{"formula": "zinc-blende indium phosphide", "case": "biaxially strained by -3% in the (001) plane", "xc": "GW (G0W0 from PBE)", "theoretical band gap [eV]": 1.25, "experiment": "unstrained InP (F-43m): band gap 1.35 eV (300 K)"}
{"formula": "YSc2AlN4", "sg": "I4/mmm", "xc": "PBEsol", "bulk modulus [GPa]": 201}
{"formula": "orthorhombic tridymite (SiO2)", "sg": "C2221", "case": "-2% biaxial strain in the (001) plane", "xc": "PBEsol", "mean electron mass [electron masses]": 0.54, "experiment": "SiO2 (amorphous): electron mass 0.5 m_e (film, tunnelling effective mass, thermally grown thin oxide, Fowler-Nordheim tunnelling)"}
{"formula": "Mg2SnTiO6", "sg": "Pmm2", "xc": "revPBE", "theoretical smallest direct gap [eV]": 2.249}
{"formula": "Zn3In2S6", "sg": "P3m1", "case": "+3.6% biaxial strain in the (0001) plane", "xc": "HSE06@PBE", "theoretical band gap [eV]": 1.40, "experiment": "Zn3In2S6 (P3m1): optical gap 2.74 eV (extrapolated as for an indirect gap, at room temperature, by diffuse reflectance, on a powder)"}
{"formula": "In3GaP4", "sg": "Amm2", "xc": "PBEsol", "density [g/cm³]": 4.649, "mean distance to the nearest neighbour [Å]": 2.453, "lattice constant a [Å]": 4.078, "lattice constant b [Å]": 8.162, "lattice constant c [Å]": 11.55, "mean distance from the P site to its 4 nearest neighbours [Å]": 2.500}
{"formula": "Rb4EuMg3F12", "sg": "R-3m", "xc": "PBE+U", "net moment [μB per atom]": 0.35}
{"formula": "PdNi2", "sg": "Immm", "case": "-2% biaxial strain in the (010) plane", "xc": "MEAM (force field)", "energy relative to the unstrained cell [meV/atom]": 6.413, "mean in-plane stress, positive in tension [GPa]": -4.287}
{"formula": "Pd3P2S8 (palladium thiophosphate)", "sg": "P-3m1", "case": "-1.5% axial strain in the [1-100] direction", "xc": "rev-vdW-DF2", "mean electron mass [electron masses]": 0.98}
{"formula": "Pb2ZrNbO6", "sg": "I4mm", "xc": "PW91", "density of states within about 0.2 eV of the Fermi level [states/eV per atom]": 0.374}
{"formula": "FeB2 (iron diboride)", "sg": "Pnma", "case": "ε_biax = +2% in the (010) plane, all other strains zero", "xc": "r²SCAN", "energy relative to the unstrained cell [meV/atom]": 12.96, "mean in-plane stress, positive in tension [GPa]": 14.16}
{"formula": "MnPtNi6", "sg": "P4/mmm", "xc": "LAK", "theoretical band gap [eV]": 0.00}
{"formula": "thortveitite-type zinc pyrovanadate", "case": "biaxially strained by +1% in the (010) plane", "xc": "PBEsol", "energy relative to the unstrained cell [meV/atom]": 0.831, "mean in-plane stress, positive in tension [GPa]": 1.400}
{"formula": "Sc2GaN3", "sg": "Immm", "case": "+3.6% axial strain in the [100] direction", "xc": "PET-OMat-S (machine-learned potential)", "remark": "without LO-TO splitting", "top optical phonon [cm⁻¹]": 559}
{"formula": "TaN", "sg": "P-6m2", "case": "on the lattice of VN", "xc": "PET-OMat-S (machine-learned potential)", "elastic constant C44 [GPa]": 472.2}
{"formula": "Ga7Te10", "sg": "R32", "xc": "PET-MAD-S 1.6 (machine-learned potential)", "volume [Å³ per atom]": 32.3, "experiment": "volume 31.10 Å³/atom (diffraction)"}
{"formula": "TiSi2O6", "sg": "C2", "case": "-1% axial strain in the [010] direction", "xc": "PBEsol", "hole mass (harmonic mean over directions) [m_e]": 2.734, "energy relative to the unstrained cell [meV/atom]": 0.409, "uniaxial stress, positive in tension [GPa]": -0.464}
{"formula": "PbCdZrTe4", "sg": "R3m", "xc": "rev-vdW-DF2", "density of states within about 0.2 eV of the Fermi level [states/eV per atom]": 0.351}
{"formula": "h-boron nitride", "case": "P63/mmc starting geometry", "xc": "PBE0@PBE", "theoretical smallest direct gap [eV]": 5.561, "experiment": "BN (hexagonal (layered), P63/mmc): smallest direct gap 6.42 eV (film, 300 K, photocurrent excitation spectroscopy)"}
{"formula": "Si3Ge", "sg": "P-4m2", "xc": "PBE", "bulk modulus [GPa]": 82}
{"formula": "WMoSe2Te2", "sg": "P-6m2", "xc": "LDA", "remark": "doubtful", "mean electron mass [electron masses]": 0.47}
{"formula": "CsPbIBr2 (cesium lead iodide dibromide)", "sg": "P4/mmm", "case": "using the CsPbICl2 cell parameters", "xc": "AM05", "theoretical band gap [eV]": 0.85}
{"formula": "GaAlBi2", "sg": "P3m1", "case": "+3% biaxial strain in the (0001) plane, other dimensions held", "xc": "PBEsol", "mean distance to the nearest neighbour [Å]": 2.790, "shortest distance from Bi to its first shell of neighbours [Å]": 2.782, "longest distance from Bi to its first shell of neighbours [Å]": 2.804}
{"formula": "HgZn3Te4", "sg": "P3m1", "xc": "HSE06", "theoretical band gap [eV]": 1.09}
{"formula": "Ta3AlC2 MAX phase", "case": "biaxially strained by -1% in the (0001) plane", "xc": "PBE", "density of states within about 0.4 eV of the Fermi level [states/eV per atom]": 0.171}
{"formula": "Cd2HgS2Se", "sg": "Imm2", "xc": "PBEsol", "shear modulus (Hill average) [GPa]": 16.28, "Young's modulus (Hill average) [GPa]": 44.67, "Poisson's ratio (Hill average)": 0.372, "longitudinal speed of sound in a polycrystal [km/s]": 3.639, "transverse speed of sound in a polycrystal [km/s]": 1.644}
{"formula": "Ba10InAl10Sn", "sg": "Pmm2", "xc": "r²SCAN", "energy of formation [eV per atom]": -0.40}
{"formula": "Hf3NiSi4", "sg": "Pm", "case": "+1.5% biaxial strain in the (010) plane", "xc": "PBEsol", "density of states within about 0.2 eV of the Fermi level [states/eV per atom]": 0.496, "energy relative to the unstrained cell [meV/atom]": 4.268, "mean in-plane stress, positive in tension [GPa]": 2.659}
{"formula": "Li4AgInSn2", "sg": "R-3m", "case": "+0.75% uniaxial strain along [11-20]", "xc": "PET-OMat-S (machine-learned potential)", "energy relative to the unstrained cell [meV/atom]": 0.079, "uniaxial stress, positive in tension [GPa]": 0.210}
{"formula": "ThPt2Ge2", "sg": "P4/nmm", "xc": "optB86b-vdW", "density of states within about 0.2 eV of the Fermi level [states/eV per atom]": 0.404}
{"formula": "ZrPdAuIn", "sg": "P4mm", "xc": "PBEsol", "density of states within about 0.2 eV of the Fermi level [states/eV per atom]": 0.455, "mean Fermi velocity [10⁵ m/s]": 5.176}
{"formula": "Cd2PCl", "sg": "P3m1", "xc": "r²SCAN", "remark": "doubtful: it includes the strain energy of another functional's geometry", "energy of formation [eV per atom]": -0.48}